Calculated properties

Mg3GeO4 [Cm] by HSE06@PBE => calculated Eg^dir 3.723 eV
Sn2SiGeO8 [Pmmm] by PBE0@PBE => calculated Eg^dir 3.627 eV
PbZrO3 (lead zirconate) [P4mm] by rev-vdW-DF2 => calculated Eg^dir 2.626 eV
stishovite (silica) [P42/mnm], at 5 GPa by PBEsol => calculated Eg^dir 5.578 eV; vs measured: SiO2 (P42/mnm) at ambient pressure: optical gap 8.75 eV (single crystal, 290 K, optical absorption threshold)
MgZnO2 [P-4m2] by PBEsol => calculated Eg^dir 1.883 eV; vs measured: MgZnO2 (alloy, P63mc): band gap 4.5 eV (film)
CsSnI3 (cesium tin iodide) [Pm-3m], in the unit cell of CsSnBr3 by r2SCAN+SOC => calculated Eg^dir 0.370 eV
LaSb2AlO6 [R3], at 7.5 GPa by HSE06@PBE => calculated Eg^dir 3.721 eV
CsCl-type cesium auride, at 4 GPa by B3LYP => calculated Eg^dir 1.818 eV
InAlSe2 [Cm], under uniaxial strain of +2% in the [100] direction by PBE+D3 => calculated Eg^dir 1.025 eV
w-boron nitride [P63mc] by GW (G0W0 from PBE) => calculated Eg^dir 10.16 eV; vs measured: BN (hexagonal (h-BN), P63/mmc): smallest direct gap 6.4 eV (film, 300 K, photocurrent spectroscopy)
MgS (magnesium sulfide) [P63mc] by LDA => calculated Eg^dir 3.364 eV
HfZrO4 (HZO) [R-3m], at 2 GPa by RPBE => calculated Eg^dir 3.778 eV